{"formula": "Cs2Pt3S2Se2", "sg": "Fmm2", "case": "-1% biaxial strain in the (001) plane", "xc": "HSE06@PBE", "theoretical minimum direct energy gap [eV]": 2.494}
{"formula": "Al2AsSb", "sg": "P3m1, trigonal", "case": "under biaxial strain of -2% in the (0001) plane", "xc": "HSE06@PBE", "theoretical minimum direct energy gap [eV]": 1.175}
{"formula": "Sn2SiGe7C10", "sg": "C2, monoclinic", "case": "sheared by +0.75% between the [100] and [001] axes", "xc": "DFT-PBE", "theoretical minimum direct energy gap [eV]": 1.437}
{"formula": "SnSi6Ge7", "sg": "C2, monoclinic", "case": "under biaxial strain of -1% in the (100) plane", "xc": "DFT-PBEsol", "theoretical minimum direct energy gap [eV]": 0.825}
{"formula": "In3P2As", "sg": "I-4m2", "case": "+1.6% biaxial strain in the (100) plane", "xc": "DFT-HSE06", "theoretical minimum direct energy gap [eV]": 0.799}
{"formula": "Cd4SeSTe2", "sg": "Pm, monoclinic", "case": "under biaxial strain of -2.4% in the (001) plane", "xc": "DFT-HSE06", "theoretical minimum direct energy gap [eV]": 0.657}
{"formula": "Mo2Se3Te", "sg": "P3m1, trigonal", "xc": "GW (G0W0 from PBE)", "theoretical minimum direct energy gap [eV]": 1.478, "lab value": "Mo2Se3Te (alloy, P63/mmc): optical gap = 1.42 eV (1 layer, photoluminescence peak)"}
{"formula": "Sc2Sb2S3Te3", "case": "freestanding sheet", "xc": "DFT-PBEsol", "theoretical minimum direct energy gap [eV]": 1.133}
{"formula": "In2Al5AsSb4P2", "sg": "Cm, monoclinic", "case": "uniaxial strain ∥ [100]: +1%", "xc": "DFT-PBEsol", "theoretical minimum direct energy gap [eV]": 0.516}
{"formula": "YInTe2Cl2", "case": "freestanding sheet", "xc": "revPBE", "theoretical minimum direct energy gap [eV]": 1.917}
{"formula": "LiAsO2", "sg": "P4mm, tetragonal", "case": "lattice parameters set to LiSbO2 values", "xc": "rev-vdW-DF2", "theoretical minimum direct energy gap [eV]": 1.802}
{"formula": "TiO2", "sg": "P3_121, trigonal", "xc": "mBJ", "theoretical minimum direct energy gap [eV]": 4.403, "lab value": "TiO2 (anatase, I41/amd): smallest direct gap = 3.5 eV"}
{"formula": "PtPdSe2S2", "sg": "P2_1, monoclinic", "case": "uniaxial strain ∥ [100]: +3%, transverse dimensions constant", "xc": "DFT-HSE06", "theoretical minimum direct energy gap [eV]": 1.648}
{"formula": "karrooite (MgTi2O5)", "sg": "Cmcm", "case": "+6.75% shear strain between [010] and [001]", "xc": "GFN1-xTB (tight binding)", "theoretical minimum direct energy gap [eV]": 1.808, "lab value": "unstrained MgTi2O5 (Cmcm): band gap = 3.6 eV (298 K)"}
{"formula": "TlAlPAs", "sg": "P3m1, trigonal", "xc": "DFT-HSE06", "theoretical minimum direct energy gap [eV]": 0.277}
{"formula": "SnSiO4", "sg": "C222_1, orthorhombic", "case": "(001) in-plane biaxial strain of +2%, no out-of-plane cell relaxation", "xc": "mBJ", "theoretical minimum direct energy gap [eV]": 5.300}